DFT results

LDA run on MnIn2 (space group P4/mmm) finished: magnetic moment = 0.9 μB/atom
HSE run on BaIrNiCu (space group R3m) finished: theoretical bandgap energy = 0.0 eV
TM run on FrK2I2Cl (space group Cm) (remark: doubtful) finished: hole conductivity effective mass (directional harmonic mean) = 1.721 m0
r2SCAN+SOC run on KAuSe (space group Cmcm) finished: ΔHf = -0.8 eV/atom
HISS run on Co4CuAgAl2 (space group Cmmm), +3% biaxial strain in the (001) plane (remark: doubtful: the run may have ended in a false, metastable or unconverged electronic or spin state) finished: V/N = 14 Å3/atom
HSE12 run on VIr3 (space group Pm-3m) finished: theoretical bandgap energy = 0.0 eV
HSE run on Zr3MoIr2 (space group Cmmm) finished: DOS near EF (about ±0.2 eV) = 0.296 states/eV per atom, VRH shear modulus G = 85.19 GPa, VRH-averaged elastic modulus E = 223.7 GPa, Poisson's ratio νH in the Hill approximation = 0.313, longitudinal sound velocity vl (polycrystalline) = 5.153 km/s, speed of sound (shear waves, polycrystal) = 2.691 km/s
r²SCAN run on SrMgPtGe2 (space group I-4m2) finished: cell length a = 4.290 Å, lattice parameter c = 11.13 Å, volumetric mass density = 7.332 g/cc, average nearest-neighbour interatomic distance = 2.725 Å
r2SCAN+D3(BJ) run on Ba2AlInO5 (space group Fmm2) (remark: doubtful: the cell and its end members may not have kept one structure) finished: alloy formation enthalpy from the I-42m parent compounds Ba2In2O5 and Ba2Al2O5 = -11.01 meV/atom
MACE-MPA-0 (machine-learned potential) run on FePTe (space group P21/c) finished: V/N = 16 Å3/atom
r²SCAN run on In4SSe5 (space group C2/m) finished: volumetric mass density = 5.730 g/cc, average nearest-neighbour interatomic distance = 2.683 Å, cell length a = 17.00 Å, b-axis lattice constant = 3.931 Å, lattice parameter c = 8.006 Å, conventional-cell β = 106.2 °
LDA run on AuCuZnAl (space group P4mm) (remark: doubtful: it includes the strain energy of another functional's geometry) finished: ΔHf = -0.2 eV/atom
GGA-PBEsol run on SrYAlGa3 (space group R3m) finished: V/N = 20 Å3/atom
optB88-vdW run on Ca2Ag3Sn (space group R-3m) (remark: doubtful: it includes the strain energy of another functional's geometry) finished: ΔHf = -0.4 eV/atom
r2SCAN+D3(BJ) run on S (space group Cmme), pressurized to 8 GPa (remark: without LO-TO splitting) finished: ω_max(Γ) = 773 cm^-1 [observed: S (orthorhombic S8, Fddd) at ambient pressure: highest zone-centre phonon 470 cm⁻¹ (powder, Raman)]
MACE-MPA-0 (machine-learned potential) run on monoclinic LiMnO2 (space group C2/m) (remark: not the ground state) finished: V/N = 10 Å3/atom [observed: LiMnO2 (Pmmn): volume 9.23 Å³/atom (diffraction)]
GGA-PBEsol run on FeNiAs (space group P-62m) (remark: not the ground state; doubtful: the cells may be in different spin or electronic states, so their differences needn't come from the stated change) finished: DOS near EF (about ±0.4 eV) = 0.803 states/eV per atom
GW (G₀W₀@HSE06) run on Be2SSe (space group P-4m2) finished: theoretical bandgap energy = 4.2 eV
r²SCAN run on YAgSn2S4 (space group P2/m), +1% uniaxial deformation along [001] finished: total energy per atom referenced to zero strain = 0.541 meV/atom, σ_uniaxial (tensile > 0) = 0.759 GPa
r²SCAN run on MgLu2Al7 (space group P-4m2) (remark: doubtful) finished: DOS near EF (about ±0.2 eV) = 0.342 states/eV per atom
GGA-PBEsol run on SrMg2Sn2 (space group I4/mmm), +1.2% uniaxial deformation along [110] finished: DOS near EF (about ±0.2 eV) = 0.379 states/eV per atom, total energy per atom referenced to zero strain = 0.507 meV/atom, σ_uniaxial (tensile > 0) = 0.513 GPa
rev-vdW-DF2 run on Ta2NbRu (space group P4/mmm) finished: DOS near EF (about ±0.2 eV) = 0.508 states/eV per atom, Fermi velocity averaged over the Fermi surface = 5.550 10⁵ m/s
GGA-PBEsol run on OsSi4Sb4 (space group P1) (remark: doubtful) finished: mean electronic dielectric constant ε∞ = 21.03, long-wavelength index of refraction (isotropic average) = 4.586
GGA-PBEsol run on BaPdZn2Ge (space group Imm2), pressurized to 2 GPa finished: DOS near EF (about ±0.2 eV) = 0.387 states/eV per atom